Calculations on a (10-10) slab of nickel monoaluminide [No. 166] (slab thickness = 6.2 Å) with RPBE yield a workfunction of 4.22 eV. In experiments on NiAl (CsCl structure (B2), Pm-3m), the work function is 4.81 eV ((110) face, photoemission low-energy cutoff).
With BLYP+D3, we obtain for ZnMg3S2O2 [No. 65] a calculated band gap E_g of 2.07 eV.
Calculations on a two-dimensional (2D) nanosheet of Ga2SeS with PBE (remark: doubtful) yield an EA of 4.13 eV.
Calculations on GaAl2Mn6MgAs3 [No. 187] with PBE yield a V/N of 14.4 Å³/atom.
With r²SCAN, we obtain for zirconium(III) nitride [No. 194] an a-axis lattice constant of 3.186 Å and a c-axis length of 5.492 Å.
With HSE06, we obtain for orthorhombic perovskite barium cerium oxide [No. 62] a calculated smallest valence-to-conduction band gap at the same k-point of 4.154 eV. Experiment gives BaCeO3 (Pnma) an optical gap of 4.1 eV (at an unstated temperature, by optical absorption spectroscopy).
With PBEsol, we obtain for As(Te) in Zn4SSe2Te [No. 25] (site fraction 1/4) (remark: doubtful) a net μ_spin per cell of 0.256 μB and a highest spin magnetic moment among all atomic sites of 0.039 μB.
With PBE, we obtain for Va(C) (q = 0) (next to 1 Nb and 3 Si) in NbSiC2 [No. 186] (supercell of 32 atoms) a D(E) averaged from about 0.4 eV below to about 0.4 eV above E_F of 0.447 states/eV per atom.
With HSE06@PBE, we obtain for SnSi3 [No. 160] a calculated smallest valence-to-conduction band gap at the same k-point of 0.810 eV.
Calculations on Va(Si) (q = 0) (site 1 of 2) in ZrHfSi2O8 [No. 119] (supercell of 36 atoms) with PBEsol yield a net μ_spin per cell of 4.001 μB and a highest spin magnetic moment among all atomic sites of 0.701 μB.
Calculations on Ga4PAs2Sb [No. 25] with r²SCAN (remark: doubtful: it includes the strain energy of another functional's geometry) yield a ΔE_f of -0.38 eV atom⁻¹.
With r²SCAN, we obtain for a (010) slab of silicon(IV) oxide [No. 33] (slab thickness = 10.6 Å) an EA of 4.01 eV. Measurements on SiO2 (amorphous) find an electron affinity of 0.9 eV (300 K, approximate).
Calculations on a (110) slab of B3 aluminum monophosphide (slab thickness = 9.7 Å) with HSEsol yield a calculated smallest valence-to-conduction band gap at the same k-point of 1.977 eV. Measurements on bulk AlP (zincblende, F-43m) find a smallest direct gap of 3.62 eV (300 K, excitonic gap, photoluminescence).
Calculations on B substituting for Si (site 3 of 4) in Sn2Si4C5Ge [Cm] (12.5% B) with r²SCAN yield a D(E) averaged from about 0.4 eV below to about 0.4 eV above E_F of 0.054 states/eV per atom.
Calculations on the (11-20) surface of CuPt-ordered GaAlAs2 [R3m] (8.0 Å film) with HSE06@PBE yield an EA of 3.85 eV.
Calculations on P(Al) (q = 0) (4-fold site) in Al2NP [No. 160] (supercell of 28 atoms) with PBE yield a calculated energy gap between occupied and unoccupied states of 0.000 eV.